Computed values

We ran HSE06+D3(BJ) on Nb2Pt3S4Se6 (space group P3m1) (remark: doubtful: it includes the strain energy of another functional's geometry) and found that its formation energy per atom is -0.66 eV atom⁻¹. We ran r2SCAN on yttrium osmium nickel germanide (Y₂OsNiGe₄) (space group Amm2, #38) and found that its formation energy per atom is -0.60 eV atom⁻¹. When Nb2Ru5Ir (space group Pmmm) is calculated with LDA (remark: doubtful: it includes the strain energy of another functional's geometry), the formation energy per atom is -0.21 eV atom⁻¹. When NbS₂Se₄Sn₂ (space group C2/m, #12) is calculated with r2SCAN+rVV10, the formation energy per atom is -0.61 eV atom⁻¹. When InPtAu6 (space group I4/mmm) is calculated with RPA@r2SCAN, the formation energy per atom is -0.12 eV atom⁻¹. When intermetallic Co₅CuIn₆ (space group Cmmm, #65) is calculated with SevenNet-0 (machine-learned potential), the formation energy per atom is 0.14 eV atom⁻¹. We ran AM05 on Ge₃Si₇ (space group Cm, #8) (remark: doubtful: it includes the strain energy of another functional's geometry) and found that its formation energy per atom is 0.02 eV atom⁻¹. When Ge₂NbSi₄V₂ (space group Fmm2, #42) is calculated with r2SCAN, the formation energy per atom is -0.26 eV atom⁻¹. When cadmium mercury magnesium selenide (CdHg₃MgSe₅) (space group C222, #21) is calculated with LDA (remark: doubtful: it includes the strain energy of another functional's geometry), the formation energy per atom is -0.45 eV atom⁻¹. When C₁₄H₁₀N₂ (space group P2₁/c, #14) is calculated with PBEsol+D3, the formation energy per atom is 0.03 eV atom⁻¹. We ran HSE06 on Mg₅S₂SeTe₂ (space group Cm, #8) and found that its formation energy per atom is -1.28 eV atom⁻¹. We ran PET-OMat-S (machine-learned potential) on CsCl-type yttrium arsenide (space group Pm3̄m, #221) and found that its formation energy per atom is -1.06 eV atom⁻¹. In the lab, YAs (Fm-3m) shows a formation enthalpy of -324 kJ/mol (298 K, thermochemical tables). When Ag₂CdGeSSe₃ (space group Amm2, #38) is calculated with PBEsol, the formation energy per atom is -0.27 eV atom⁻¹. We ran r2SCAN on iron chromium oxide (Fe₂Cr₃O₁₂) (space group P2₁/c, #14) (remark: not the ground state) and found that its formation energy per atom is -1.73 eV atom⁻¹. We ran r2SCAN on europium nickel silicide (EuNiSi₃) (space group I4mm, #107) (remark: doubtful: it includes the strain energy of another functional's geometry) and found that its formation energy per atom is -0.59 eV atom⁻¹. When intermetallic Ti₅Ir₇ (space group P3̄m1, #164) is calculated with r2SCAN (remark: doubtful: it includes the strain energy of another functional's geometry), the formation energy per atom is -0.62 eV atom⁻¹.